{"compound": "hexagonal MgZnSSe", "space_group": "P63mc, no. 186", "system": "neutral vacant sulfur site, 32-site supercell, all Δμ = 0 relative to the elemental phases", "method": "DFT (PBEsol)", "formation enthalpy [eV]": 3.78}
{"compound": "orthorhombic LiAlSe2 (lithium aluminum selenide)", "space_group": "Pna21, no. 33", "method": "DFT-LDA", "computed VBM–CBM gap [eV]": 2.93, "experiment": "band gap 3.6 eV (powder, optical band gap)"}
{"compound": "monoclinic In4SnO8", "space_group": "C2/m, no. 12", "system": "neutral vacant indium site (4-fold site), 26-site supercell, all Δμ = 0 relative to the elemental phases", "method": "DFT (PBEsol)", "formation enthalpy [eV]": 8.92}
{"compound": "tetragonal NiAu4Ag", "space_group": "P4/mmm, no. 123", "method": "MACE-MPA-0 (machine-learned potential)", "elastic stiffness c44 [GPa]": 40.64, "Voigt-Reuss-Hill Poisson ratio ν_VRH": 0.393, "polycrystalline longitudinal elastic wave velocity vl [km s⁻¹]": 3.224, "vt (polycrystal) [km s⁻¹]": 1.353, "Debye temperature from elastic wave velocities [K]": 177.8}
{"compound": "orthorhombic CaZnHf2N4", "space_group": "Cmcm, no. 63", "method": "DFT (r2SCAN)", "a-axis length [Å]": 3.262, "b-axis lattice constant [Å]": 10.86, "c-axis lattice parameter [Å]": 11.29}
{"compound": "cubic TiW7", "space_group": "Im-3m, no. 229", "system": "substitutional zirconium impurity at the titanium site, 1 in every 4 substituted", "method": "DFT (PBEsol)", "energy of substitution [eV]": 0.78}
{"compound": "tetragonal HfTi3C2N2", "space_group": "P4mm, no. 99", "system": "(110) slab, 6.5 Å thick film", "method": "hybrid DFT (HSE06)", "D(E) averaged from about 0.2 eV below to about 0.2 eV above EF [states/eV per atom]": 0.225}
{"compound": "SrTl2SnCl6", "space_group": "R3", "system": "Pb substituting for Tl (site 2 of 2), 1 in 8", "method": "DFT (PBEsol)", "cell spin magnetic moment [Bohr magnetons]": 1, "maximum atom-resolved spin moment [Bohr magnetons]": 0.254}
{"compound": "tetragonal HfMo2Ga2", "space_group": "P4/mbm, no. 127", "system": "(100) slab, 10.3 Å thick film", "method": "DFT (PBEsol)", "D(E) averaged from about 0.2 eV below to about 0.2 eV above EF [states/eV per atom]": 0.721}
{"compound": "cubic Ba2LuWO6", "space_group": "Fm-3m, no. 225", "system": "substitutional strontium impurity at the lutetium site, 1 in every 4 substituted", "method": "MS-B86bl", "D(E) averaged from about 0.4 eV below to about 0.4 eV above EF [states/eV per atom]": 0.296}
{"compound": "Hf2Zr2O", "space_group": "P4/mmm", "system": "neutral Hf vacancy (12-fold site), 40-atom cell", "method": "DFT (r2SCAN)", "average outward displacement of the defect's nearest neighbors [Å]": 0.042, "maximum change in position of a host atom [Å]": 0.109}
{"compound": "tetragonal FeCoNi3", "space_group": "I4mm, no. 107", "system": "(110) slab, 3.5 Å thick film", "method": "DFT (r2SCAN)", "D(E) averaged from about 0.2 eV below to about 0.2 eV above EF [states/eV per atom]": 1.001, "spin polarization P close to the Fermi level [%]": -70.19, "maximum atom-resolved spin moment [Bohr magnetons]": 3.280}
{"compound": "triclinic Pd8Si2P", "space_group": "P-1, no. 2", "system": "neutral vacant silicon site, calculated in a cell of 33 atoms", "method": "DFT (PBEsol)", "D(E) averaged from about 0.4 eV below to about 0.4 eV above EF [states/eV per atom]": 0.395}
{"compound": "monoclinic InGa2AlSe6", "space_group": "C2/c, no. 15", "system": "(001) slab, 13.0 Å thick film", "method": "DFT-LDA", "computed minimum vertical band gap [eV]": 0.840}
{"compound": "hexagonal RhCu3Ga3", "space_group": "P63/m, no. 176", "system": "(0001) slab, 8.2 Å thick film", "method": "HISS", "remark": "doubtful: it includes the strain energy of another functional's geometry", "γ_surf [J/m2]": 1.08}
{"compound": "tetragonal U2RhC2", "space_group": "I4/mmm, no. 139", "system": "(001) slab, 18.5 Å thick film", "method": "optB86b-vdW", "magnetic moment per atom [μ_B/atom]": 0.37}